Computed values

Compound & Space group & Functional & Remark & Atomic volume [Å³/atom] & measured \\
\hline
CrRh₅ & Cmmm, orthorhombic & DFT (PBEsol) & - & 13.2 & - \\
Cd₆Te₃S₂Se & Cm, monoclinic & DFT (r2SCAN) & - & 30.6 & - \\
Cs₂NiPdC₄N₄Br₂ & I4/mmm, tetragonal & r2SCANh & - & 22.7 & - \\
NbB & I4₁/amd, tetragonal & DFT (PBEsol) & - & 11.2 & NbB (Cmcm): volume = 11.39 Å³/atom (diffraction) \\
BeHg₄S₅ & I4̄, tetragonal & hybrid DFT (HSE06) & - & 23.1 & - \\
TiNb₂Si₆ & C222, orthorhombic & PET-OMat-S (machine-learned potential) & - & 14.6 & - \\
Ca4Ir2Rh2AlGa & C2 & hybrid DFT (HSE06) & - & 20.4 & - \\
inverse Heusler Fe₂CoSi & F4̄3m, cubic & MACE-MPA-0 (machine-learned potential) & - & 11.1 & - \\
HfMn₅O₆ & P6̄, hexagonal & PET-OMat-S (machine-learned potential) & not the ground state & 12.5 & - \\
Fe₂CoRu₅Ga₈ & I4/mmm, tetragonal & DFT (PBEsol) & - & 12.8 & - \\
CrW5Os2S8 & P1 & DFT (PBEsol) & - & 15.3 & - \\
V₈Mo & I4/mmm, tetragonal & MACE-MPA-0 (machine-learned potential) & - & 13.6 & - \\